high-pressure clinoenstatite (MgSiO3), substitutional B on the Si site, substitution level 1/8 by LDA -> total spin magnetic moment of the cell 1.001 μB, maximum spin magnetic moment on a single atom 0.541 μB
YScInAl in No. 216 by v2-sregTM (remark: doubtful) -> mean Fermi speed 3.233 10⁵ m/s
Cd2Zn5Te7 in R3m, neutral Te vacancy (site 2 of 7), 42-atom cell by TM -> calculated largest gap near EF 1.137 eV, calculated electronic gap between occupied and empty levels 1.137 eV
AmOBr in No. 129 by PBEsol -> cell parameter a 3.891 angstrom, lattice constant c 8.087 angstrom; vs expt.: a = 3.982, c = 7.644 Å (diffraction)